Simulation summary

At the r²SCAN level, c-BP shows an orientationally averaged electronic relative permittivity ε_r,∞ of 8.742, a static refractive index n(0) averaged over directions of 2.957 and an extraordinary minus ordinary refractive index of 0.000. Measurements on it find an electronic permittivity of 8.2 (zinc-blende) and a refractive index of 3 (at 632.8 nm, 298 K, Brewster angle). At the GGA-PBEsol level, RbAgF3 (rubidium silver fluoride) (Pm-3m) (+0.5% uniaxial strain along [111]) shows a cell volume per atom of 16.3 Å^3/atom. In experiments on unstrained RbAgF3 (I4/mcm), the volume is 16.94 Å³/atom (diffraction). According to AM05, fluorite-type CoSi2 (Fm-3m) (remark: without LO-TO splitting) has a highest Γ-point phonon frequency of 355 cm-1. At the r²SCAN+rVV10 level, SrCd3O4 (strontium cadmium oxide) (Pm-3m) shows a formation energy per atom of -1.70 eV per atom. According to GGA-PBE, Pb3CdSSe3 (R3m) (-1% biaxial strain in the (0001) plane) has a hole conductivity effective mass (directional harmonic mean) of 0.229 m₀, a strain energy of 1.512 meV atom⁻¹ and an average in-plane normal stress (+ tensile, − compressive) of -0.842 GPa. According to LDA, MgIn (Pm-3m) has an average DOS within approximately ±0.2 eV of the Fermi level of 0.411 states/eV per atom and a mean Fermi speed of 14.63 10⁵ m/s. At the PET-OMat-S (machine-learned potential) level, SrLaAlO4 (strontium lanthanum aluminum oxide) (I4mm) (remark: without LO-TO splitting) shows a highest Γ-point phonon frequency of 634 cm-1. According to WC, CaF2 (calcium fluoride) (P4_2/mnm) (at 2.5 GPa) (remark: doubtful: it includes the strain energy of another functional's geometry) has an enthalpy relative to the fluorite phase of 97.50 meV atom⁻¹. At the SevenNet-0 (machine-learned potential) level, Mg2Sn3O5 (magnesium tin oxide) (Imm2) (remark: without LO-TO splitting) shows a highest Γ-point phonon frequency of 585 cm-1. According to PBE+D3(BJ), rock-salt SiC (Fm-3m) has an average DOS within approximately ±0.2 eV of the Fermi level of 0.145 states/eV per atom. At the GGA-PBEsol level, CdHgSSe (P3m1) shows a cell parameter a of 4.236 Å, a lattice parameter c of 6.906 Å, a mass density of 6.561 g cm⁻³ and an average nearest-neighbor distance of 2.562 Å. At the r²SCAN level, InGaSe3 (indium gallium selenide) (R32) (on the lattice of InGaS3) shows a bulk elastic modulus of 139 GPa. At the LDA level, ordered ZnS0.2Te0.8 (R3m) shows a formation energy per atom of -0.48 eV per atom. At the LDA level, CsCl-type MnHg (Pm-3m) (+3% biaxial strain in the (111) plane, other dimensions held) shows a total magnetic moment per atom of 0.00 μ_B/atom. At the WC level, PtTiSi (platinum titanium silicide) (F-43m) shows a mean Fermi speed of 1.856 10⁵ m/s and a highest spin magnetic moment among all atomic sites of 0.134 μ_B. At the SCC-DFTB (tight binding) level, Ag (R-3m) (-1.5% uniaxial strain along [1-100]) shows an average DOS within approximately ±0.2 eV of the Fermi level of 0.342 states/eV per atom, a mean Fermi speed of 11.26 10⁵ m/s, a strain energy of 0.697 meV atom⁻¹ and a tension-positive uniaxial stress of -0.632 GPa. At the r²SCAN level, LuAlO3 (lutetium aluminum oxide) (P6_3/mmc) (-0.5% biaxial strain in the (10-10) plane) shows a strain energy of 0.691 meV atom⁻¹ and an average in-plane normal stress (+ tensile, − compressive) of -1.602 GPa. At the TASK level, ordered PbS0.75Se0.25 (Cmmm) (+3% biaxial strain in the (001) plane, other dimensions held) shows a theoretical VBM–CBM gap of 1.49 eV. At the GGA-PBEsol level, FeCoPtRh intermetallic (Pmmm) shows an average DOS within approximately ±0.2 eV of the Fermi level of 1.184 states/eV per atom, a mean Fermi speed of 2.905 10⁵ m/s, a spin polarization near the Fermi level of -1.23 % and a highest spin magnetic moment among all atomic sites of 2.822 μ_B. According to GGA-PBEsol, Fe3PdPt3Ni5 intermetallic (Pmmm) has an average DOS within approximately ±0.4 eV of the Fermi level of 0.950 states/eV per atom, a spin polarization near the Fermi level of -50.11 % and a highest spin magnetic moment among all atomic sites of 3.064 μ_B. At the GGA-PBEsol level, ordered Sn0.1Si0.4Ge0.5 (I-4) (+1.6% uniaxial strain along [001]) shows a hole conductivity effective mass (directional harmonic mean) of 0.113 m₀, a strain energy of 1.732 meV atom⁻¹ and a tension-positive uniaxial stress of 1.581 GPa. At the GGA-PBE level, Ca2Pd2Ge (calcium palladium germanide) (Fdd2) shows a theoretical VBM–CBM gap of 0.00 eV. According to HSE06, ordered Ge0.25Si0.75 (P-4m2) has a theoretical lowest direct band-gap energy E_dir of 1.304 eV. According to GGA-PBEsol, CoNi3B2 (cobalt nickel boride) (Fmm2) (+2% uniaxial strain along [001], other dimensions held) has an average nearest-neighbor distance of 2.111 Å, a d_min(Co–first shell) of 2.103 Å and a maximum distance from Co to its first-shell neighbors of 2.687 Å. At the GGA-PBEsol level, a 2D sheet of ordered InSe0.5S0.5 (+3% biaxial strain in its plane) shows a theoretical VBM–CBM gap of 1.24 eV. At the HSEsol level, MgZnAl4O8 (magnesium zinc aluminum oxide) (F-43m) shows a theoretical VBM–CBM gap of 6.22 eV. At the LDA level, KCdBi (P4/nmm) shows an arithmetic mean of the Voigt and Reuss shear moduli of 12.56 GPa, a Hill Young's modulus E_H of 32.82 GPa, an elastic stiffness c11 of 54.77 GPa, an elastic stiffness c12 of 17.17 GPa, an elastic stiffness c13 of 17.26 GPa and an elastic stiffness c33 of 43.17 GPa. At the r²SCAN+D4 level, a 2D sheet of GaP (gallium phosphide) (on the lattice of GaAs) shows an EA of 4.63 eV. At the GGA-PBE level, GeSi3O8 (Cmmm) (-0.75% uniaxial strain along [010]) shows a cell parameter a of 6.041 Å, a b lattice parameter of 6.052 Å, a lattice parameter c of 5.512 Å, a mass density of 4.695 g cm⁻³, an average nearest-neighbor distance of 1.792 Å and a d_min(Si–first shell) of 1.776 Å. According to PET-OMAD-S (machine-learned potential), ZrGe3Si2N8 (C2) (+3% biaxial strain in the (001) plane, other dimensions held) has a strain energy of 23.84 meV atom⁻¹ and an average in-plane normal stress (+ tensile, − compressive) of 10.85 GPa. According to PET-OMat-S (machine-learned potential), HfNbO4 (hafnium niobium oxide) (Pc) has a frequency of the lowest Γ-point optical mode (negative values denote imaginary frequencies) of 123.9 cm-1. At the GFN1-xTB (tight binding) level, CuPt-ordered In0.5Ga0.5P (R3m) (at 1.5 GPa) (remark: without LO-TO splitting) shows a highest Γ-point phonon frequency of 354 cm-1. In experiments on In0.5Ga0.5P (alloy, F-43m) at ambient pressure, the highest zone-centre phonon is 372 cm⁻¹ (infrared transmission).